Simulation summary

LaYO3 (P3m1), (11-20)-oriented surface, 7.6 Å film by DFT (LDA) -> electron affinity 1.61 eV
alpha-GeSe (Pnma), sheet, 3 layers by DFT (LDA) -> electron affinity 3.89 eV [experiment: GeSe (Pnma): electron affinity 4.27 eV (ionisation energy less the band gap)]
In2GaAs3 (P3m1), (11-20)-oriented surface, 10.7 Å film by HSEsol -> electron affinity 4.13 eV
CdZn4Se3Te2 (R3m), (11-20)-oriented surface, 6.2 Å film by optB88-vdW -> electron affinity 3.56 eV
InP, (110)-oriented slab, about 10 Å thick, with As for the outermost P by AM05 -> electron affinity 3.93 eV
ScInGaN3 (P3m1), (11-20)-oriented surface, 9.5 Å film by DFT (r2SCAN) -> electron affinity 4.35 eV
GeSi5 (P3m1), (11-20)-oriented surface, 5.9 Å film, hydrogen-capped by DFT-PBE -> electron affinity 3.33 eV
CrOCl, neutral Cl vacancy in a sheet, 24-atom cell by DFT (LDA) (remark: doubtful) -> electron affinity 5.08 eV
ordered Mg0.5Zn0.5Se, (11-20)-oriented slab, about 10 Å thick, with Te for the outermost Se by DFT (r2SCAN) -> electron affinity 3.20 eV
zinc-blende CdSe (F-43m), (110)-oriented surface, 4.4 Å film by HSE06@PBE -> electron affinity 3.68 eV [experiment: CdSe (P63mc): electron affinity 4.95 eV (approximate value)]
Bi2O2Se (I4/mmm), (101)-oriented surface, 11.1 Å film by HSE06@PBE -> electron affinity 2.99 eV
CsCl-type KCl, (110)-oriented surface, 7.9 Å film by PBE0@PBE -> electron affinity 0.76 eV [experiment: KCl (Fm-3m): electron affinity 0.413 eV]
GeSi2N4 (P21/m), (010)-oriented surface, 5.9 Å film by DFT (LDA) -> electron affinity 4.84 eV
orthorhombic SnSe (Pnma), nanosheet, 2 layers by HSE06@PBE -> electron affinity 3.38 eV [experiment: SnSe (orthorhombic (GeS-type, Pnma)): electron affinity 4.03 eV ((100) face, photoemission plus optical absorption)]
HfSnS4 (P2/m), nanosheet, 1 layer by DFT (LDA) -> electron affinity 6.54 eV
Cs2SnI6 (Fm-3m), (111) surface, 13.3 Å film by DFT (r2SCAN) -> electron affinity 5.20 eV
zinc-blende GaSb (F-43m), (110) surface, 8.6 Å film by PBEsol+D3(BJ) -> electron affinity 3.85 eV [experiment: electron affinity 4.06 eV (single crystal, (110) face, photoelectric threshold minus gap)]
MoS2, nanosheet by hybrid DFT (HSE06) -> electron affinity 4.17 eV
InGa2As3 (I-4m2), (100)-oriented surface, 4.2 Å film by DFT (r2SCAN) -> electron affinity 3.80 eV
MgSiO3 (C2/m), (100)-oriented surface, 15.5 Å film by DFT-PBEsol -> electron affinity 3.29 eV
Ge2N2O (Cmc21), (010)-oriented surface, 5.8 Å film by DFT-PBEsol -> electron affinity 4.92 eV
GaAlN2 (Pmn21), (100) surface, 9.5 Å film by DFT (LDA) -> electron affinity 3.86 eV
beta-Si3N4 (P63/m), (0001) surface, 7.3 Å film by PBE0@PBE -> electron affinity 2.96 eV [experiment: Si3N4 (amorphous): electron affinity 2.1 eV]
MgTe (F-43m), (110)-oriented surface, 9.2 Å film by HSE06@PBE -> electron affinity 3.03 eV